First-principles data

Calculations on C4TaZr3 [Pm-3m, #221] with DFT-PBE (remark: doubtful: it includes the strain energy of another functional's geometry) yield a mixing energy relative to ZrC and TaC in the Fm-3m structure of -14.69 meV atom⁻¹. Calculations on a neutral Cu vacancy in Cu2InGaO4 [C2/m] (32-atom cell, from the pure elements) with DFT-r2SCAN yield a formation energy E_f of 1.14 eV. With PBE+D3(BJ), we obtain for a two-dimensional crystal of GaInSeTe [Cm, #8] (2L) an energy of cleavage of 0.28 J m⁻². With DFT-PBE, we obtain for the (110) surface of Mn2NiZn [P4/mmm] (8.2 Å film) (remark: doubtful: it includes the strain energy of another functional's geometry) a surface energy per unit area of 1.87 J m⁻². With DFT-PBE, we obtain for a two-dimensional crystal of Bi6S2SeTe6 an E_form of -0.29 eV atom⁻¹. Measurements on Cs2SnBr2I4 (alloy, Fm-3m) find an optical gap of 1.4 eV (film, UV-vis-NIR absorption edge). Calculations on the (110) surface of Cs2SnBr2I4 [Imm2] (6.9 Å film) with HSE06@PBE yield a calculated band gap E_g of 1.68 eV. Calculations on InAlP2 [Cm] with GFN1-xTB (tight binding) yield a volume per atom of 23.7 A^3/atom. With PET-MAD-S 1.6 (machine-learned potential), we obtain for AlIn2N6Sc3 [C2/m, #12] a minimum optical phonon frequency ω_min at the Γ point (imaginary modes negative) of 119.2 1/cm.